Computed values

* Nb2CSe2, nitrogen dopant on a carbon site in a sheet, 1 in 9: PET-OMAD-S (machine-learned potential) substitution energy -1.0 eV
* zinc-blende cadmium monosulfide (space group F-43m), lutetium dopant on a cadmium site, 1 in 16: PET-MAD-S 1.6 (machine-learned potential) substitution energy -2.6 eV
* hexagonal Sc2SeS (space group P6_3/mmc): LDA electronic density of states near the Fermi level (within about 0.4 eV) 0.419 states/eV per atom
* NaInSe2 (space group R-3m), (11-20) surface, 4.0 Å film: LAK valence band maximum below the vacuum level 5.9 eV
* RbTi5Se8 (space group C2/m), neutral Se vacancy (site 3 of 4), 28-atom cell: HISS electronic density of states near the Fermi level (within about 0.4 eV) 0.127 states/eV per atom
* monoclinic Al2SrBa2As4 (space group C2/m), (010) surface, 6.2 Å film: PBEsol surface energy per unit area 0.9 J m-2
* cubic Zn2AgLa (space group Fm-3m): r2SCAN+SOC electronic density of states near the Fermi level (within about 0.4 eV) 0.437 states/eV per atom
* Y2Pt3CuGe4 (space group P-4m2), neutral Ge vacancy (site 1 of 3), 30-atom cell, from the pure elements: r²SCAN defect formation energy 0.8 eV
* MgLaSn (space group I4/mmm), (100) surface, 9.1 Å film: HSE06 electron work function 3.4 eV
* hexagonal SnPd2Y (space group P6_3/mmc), (10-10) surface, 7.8 Å film: PBEsol electron work function 3.7 eV
* NaO (space group Immm), (100) surface, 12.5 Å film: HSEsol conduction band minimum below the vacuum level 1.0 eV
* rhombohedral MoWTaP3 (space group R3), neutral tungsten interstitial, 24-atom cell: r²SCAN electronic density of states near the Fermi level (within about 0.4 eV) 0.407 states/eV per atom
* In3Ga3P5As (space group P3m1), neutral P-on-Ga antisite (site 2 of 3), 36-atom cell, from the pure elements: PET-OMat-S (machine-learned potential) defect formation energy 2.3 eV
* Ru3GaAl2 (space group Cmmm): PBEsol (remark: without LO-TO splitting) highest Γ-point phonon frequency 344 cm-1
* tetragonal InPdZr6 (space group I4/mmm), (100) surface, 6.6 Å film: HSE12s (remark: doubtful: it includes the strain energy of another functional's geometry) surface energy per unit area 1.7 J m-2
* rhombohedral AgPt2Sc4 (space group R-3m), (10-11) surface, 3.9 Å film: BEEF-vdW (remark: doubtful: it includes the strain energy of another functional's geometry) surface energy per unit area 1.2 J m-2
* Mg5SSe4 (space group Immm): PBEsol (remark: without LO-TO splitting) highest Γ-point phonon frequency 311 cm-1
* monoclinic Sc6SiTe5 (space group C2/m): PBEsol electronic density of states near the Fermi level (within about 0.4 eV) 0.523 states/eV per atom
* trigonal Al6AuAg5Sc6 (space group P3): PET-OMAD-S (machine-learned potential) formation energy from the elements -0.5 eV atom⁻¹
* Ba2Bi (space group I4/mmm): HSE06 electronic density of states near the Fermi level (within about 0.4 eV) 0.437 states/eV per atom
* monoclinic Bi2OS2 (space group C2/m), nanosheet, 1 layer: HISS+SOC theoretical electronic band gap 2.5 eV [experiment: Bi2OS2 (P4/nmm): optical gap = 0.99 eV (from a Tauc plot that assumes a direct transition, at an unstated temperature, by diffuse reflectance, on a powder)]
* tetragonal GaZn2Hf2 (space group P4/mbm): BLYP electronic density of states near the Fermi level (within about 0.2 eV) 0.486 states/eV per atom
* Ba2AlTaO6 (space group Fm-3m), neutral O vacancy, 40-atom cell: r2SCAN+D3(BJ) theoretical largest gap near EF 2.793 eV, theoretical ε(lowest unoccupied) − ε(highest occupied) 1.055 eV
* TaNi4Al5 (space group P4/mmm), (110) surface, 8.0 Å film: HSE12s (remark: doubtful: it includes the strain energy of another functional's geometry) surface energy per unit area 2.0 J m-2